- orthorhombic MoTeSe in Pnma, orthorhombic: r2SCAN meta-GGA low-frequency dielectric constant 13.8
- rhombohedral CsIO$_3$ in R3m, rhombohedral: r2SCAN meta-GGA formation energy from the elements -1.02 eV/atom; vs expt.: CsIO3 (phase not stated): formation enthalpy -525.9 kJ/mol (298 K)
- K2OsNCl5 in Pnma: r²SCAN+rVV10 volume per atom 23.7 Å³/atom; vs expt.: volume 24.83 Å³/atom (diffraction)
- Ti2NbO2N3 in C2/m: r2SCAN meta-GGA magnetization M 0.00 μ_B/atom